First-principles data

compound	symmetry	case	theory	volume [Å³ per atom]	experiment
ordered HgS₀.₂₅Se₀.₅Te₀.₂₅	Pmm2	at 2 GPa	PBEsol	28	-
Cu3Au-type Cu₃Pd	-	+2% uniaxial strain along [001]	EAM (force field)	13	unstrained Cu3Pd (Pm-3m): volume = 12.56 Å³/atom (diffraction)
CoPt₂Sc	P4/mmm	-	LDA	14	-
GaSe	Fm3̄m	-	HSE06	21	GaSe (P63/mmc): volume = 24.24 Å³/atom (diffraction)
Ca2MgHgBi4	I-4m2	-	r²SCAN	29	-
AlCoNb₄W₂	R3̄m	-	r²SCAN	16	-
Ti2Fe2Ir2AlGa	P-4m2	-	MACE-MPA-0 (machine-learned potential)	14	-
cubic O₆Pb₂ScTa	-	at 12 GPa	r²SCAN	13	-
MgZnNa4Si2Se8	Amm2	-	PBEsol	27	-
FeO₆Sc₂V	R3	-	MACE-MPA-0 (machine-learned potential)	11	-
A15 AlNb₃	-	at 3 GPa	AM05	17	-
TiAsO4F	C2/m	-	SevenNet-0 (machine-learned potential)	14	-